We ran PBEsol on Ca₂LaGaN (P4/mmm, no. 123) and found that its ΔEf is -0.8 eV atom⁻¹.
We ran PBEsol on Ba₄InGa₅Si₂ (Imm2, no. 44) and found that its bulk modulus K is 44 GPa.
We ran HSE06 on L21 MgSnNi₂ and found that its volume per atom is 14 Å³ per atom. In experiments on it, the volume is 14.17 Å³/atom (diffraction).
We ran PBEsol on Mo₂Ag₂Cu (I4mm, no. 107) (under 12 GPa) and found that its volume per atom is 14 Å³ per atom.
When YSH (P6₃/mmc, no. 194) (biaxially strained by +1% in the (112̄0) plane) is calculated with PBEsol, the energy difference ΔE with respect to the unstrained lattice is 1.943 meV/atom and the average in-plane stress (tensile positive) is 2.097 GPa.
We ran PET-MAD-S 1.6+D3(BJ) (machine-learned potential) on Al₅P₃As₂ (Imm2, no. 44) and found that its Debye characteristic temperature from elastic data is 465.3 K.
When NdCu₂Ge₂ (I4/mmm, no. 139) is calculated with r²SCAN, the lowest zone-center optical phonon frequency (negative if imaginary) is 50.91 cm⁻¹.
We ran evGW@r²SCAN on ScAlPAs (Cm, no. 8) and found that its calculated direct band gap is 2.569 eV.